r2SCAN meta-GGA run on ordered K1.2Li0.8BaMgH6 (R-3m, #166) finished: volume = 14 Å^3/atom
r2SCAN meta-GGA run on NiSbO4 (I41md, #109) finished: volume = 10 Å^3/atom
r2SCAN+U+rVV10 run on CaNi3O6 (P63/m, #176) finished: volume = 12 Å^3/atom
r2SCAN+rVV10 run on ordered ZnIn0.5Ga0.5AlSnN4 (Pc, #7) finished: volume = 13 Å^3/atom
r2SCAN meta-GGA run on KSc6Zr2N9 (P63/mmc, #194) finished: volume = 12 Å^3/atom
r2SCAN meta-GGA run on Ce11BiO24 (P-3m1, #164) finished: volume = 13 Å^3/atom
r2SCAN meta-GGA run on Ba4Zr4Al14Te (P-3m1, #164) finished: volume = 28 Å^3/atom
r2SCAN+rVV10 run on Sc2Ge3Br12 (P-3, #147) finished: volume = 30 Å^3/atom
r2SCAN meta-GGA run on Zr36Al17SiC18 (P-6m2) finished: volume = 17 Å^3/atom
HSE06 hybrid DFT run on Zn6GaHfSnO4N5 (Cc) finished: volume = 13 Å^3/atom
HSE06 hybrid DFT run on CuGaAlO2(PO4) (Cc, #9) finished: volume = 18 Å^3/atom
r2SCAN meta-GGA run on Bi2Mg6O9 (P-3, #147) finished: volume = 14 Å^3/atom
r2SCAN meta-GGA run on TlBa6Lu2Ta3O18 (P-3, #147) finished: volume = 15 Å^3/atom
r2SCAN meta-GGA run on AcOsGe3 (Pm-3n, #223) finished: volume = 20 Å^3/atom
r2SCAN meta-GGA run on Li3GaGeSe5 (Pna21, #33) finished: volume = 24 Å^3/atom
r2SCAN meta-GGA run on Y7Ga16Sb (P6/mmm) finished: volume = 21 Å^3/atom
r2SCAN meta-GGA run on LiCa3YMg3S8 (R-3m, #166) finished: volume = 20 Å^3/atom
HSE06 hybrid DFT run on LiZn2GaO4 (I-4, #82) finished: volume = 11 Å^3/atom
r2SCAN+rVV10 run on Sc5Se5S3 (P21, #4) finished: volume = 23 Å^3/atom
HSE06 hybrid DFT run on α-GeS finished: volume = 22 Å^3/atom; vs observed: volume 20.48 Å³/atom (diffraction)
r2SCAN meta-GGA run on Ba3Nb8HO13 (Cmmm) finished: volume = 13 Å^3/atom
r2SCAN+rVV10 run on Ga3SnTe4 (C2/m, #12) finished: volume = 32 Å^3/atom
r2SCAN meta-GGA run on BaCaZnGa2SnO8 (Pc) finished: volume = 15 Å^3/atom
HSE06 hybrid DFT run on CsLa2CuSe4 (Cmcm) finished: volume = 31 Å^3/atom; vs observed: volume 29.83 Å³/atom (diffraction)